Al2GaInSe4, freestanding sheet; GGA-PBEsol (remark: doubtful); electron affinity (EA) 4.00 eV
ordered PbSe0.4Te0.6(010) surface (C2/m), 12.6 Å thick; revPBE; electron affinity (EA) 3.33 eV
α-cristobalite GeO2(001) surface (P41212), 9.0 Å thick; LDA; electron affinity (EA) 6.11 eV
In3SSe2, freestanding sheet; GGA-PBE (remark: doubtful); electron affinity (EA) 4.52 eV
LiBaBi (P-62m), (10-10) surface, 14.5 Å film; GGA-PBEsol; electron affinity (EA) 2.22 eV
CsCl-type ClK(110) surface, 10.9 Å thick; GGA-PBEsol; electron affinity (EA) 1.39 eV [measured: ClK (Fm-3m): electron affinity = 0.6 eV (published photoelectric threshold minus luminescence-excitation gap)]
romarchite (OSn), freestanding sheet, thickness 1 layer; LDA; electron affinity (EA) 2.49 eV [measured: OSn (P4/nmm): electron affinity = 3.8 eV (printed film about 4 nm thick, UPS)]
Ge3Si2Sn(100) surface (I-4m2), H-passivated thin film, t = 8.2 Å; GGA-PBEsol; electron affinity (EA) 3.58 eV
BiSbTe3 (R3m), freestanding sheet, 2 ML; PBE+D3(BJ) (remark: doubtful); electron affinity (EA) 4.39 eV
monoclinic AlGaO3(100) surface (C2/m), 17.5 Å thick; GGA-PBE; electron affinity (EA) 3.58 eV
GaIn5Se2Te4, freestanding sheet; LAK (remark: doubtful); electron affinity (EA) 3.48 eV
ordered InTe0.5Se0.5, freestanding sheet; GGA-PBEsol (remark: doubtful); electron affinity (EA) 4.11 eV
1T-PtSe2, freestanding sheet, thickness 1 layer; LDA; electron affinity (EA) 4.54 eV
NbO5Ta(010) surface (P21/m), 5.7 Å thick; HSE06@PBE; electron affinity (EA) 2.97 eV
cubic Br6Cs2Sn(111) surface, 18.7 Å thick; HSE06@PBE; electron affinity (EA) 4.54 eV
MgZn2Se3 (P3m1), (11-20) surface, 6.1 Å film; HSE; electron affinity (EA) 3.19 eV
delafossite CuO2Rh(11-20) surface (R-3m), 9.2 Å thick; r²SCAN; electron affinity (EA) 4.45 eV
ordered Mg0.5Zn0.5O(11-20) surface (P3m1), 8.2 Å thick; GGA-PBE; electron affinity (EA) 3.61 eV
SSeW (P-3m1), freestanding sheet, thickness 1 layer; HSE06@PBE (remark: doubtful); electron affinity (EA) 2.90 eV
Sb4Se3Te3 (C2/m), (010) surface, 6.2 Å film; GGA-PBEsol; electron affinity (EA) 4.74 eV
GaAl4P5 (R3m), (11-20) surface, 7.8 Å film; HSE; electron affinity (EA) 4.06 eV
Br3Cd3Cl5Hg (Cm), freestanding sheet, 2 ML; HSE06@PBE (remark: doubtful); electron affinity (EA) 4.49 eV
rhombohedral Bi2Se3 (R-3m), freestanding sheet, 3 ML; PBE+D3; electron affinity (EA) 5.12 eV
O4TaY(010) surface (P2/c), 10.7 Å thick; GGA-PBEsol; electron affinity (EA) 3.25 eV
ordered Si0.5Ge0.25Sn0.25(11-20) surface (R3m), H-passivated thin film, t = 6.1 Å; GGA-PBEsol; electron affinity (EA) 3.29 eV
Ge4H, sheet, with Br for the outermost H; HSE; electron affinity (EA) 4.91 eV
chalcopyrite P2SiZn(110) surface (I-42d), 3.8 Å thick; GGA-PBE; electron affinity (EA) 4.32 eV
Ge2N2O(010) surface (Cmc21), 11.7 Å thick; PBE+D3(BJ); electron affinity (EA) 4.88 eV
ordered Sn0.5Ge0.5O2(010) surface (Cmmm), 13.1 Å thick; GGA-PBE; electron affinity (EA) 6.77 eV
ordered Cs0.5Rb0.5O(100) surface (Imm2), 4.2 Å thick; GGA-PBEsol; electron affinity (EA) 0.90 eV
marcasite-type FeSe2 (Pnnm), (010) surface, 14.5 Å film; GGA-PBEsol (remark: doubtful); electron affinity (EA) 4.82 eV
B1 CdS(110) surface, 17.2 Å thick; r²SCAN; electron affinity (EA) 4.81 eV [measured: CdS (P63mc): electron affinity = 4.5 eV (approximate value)]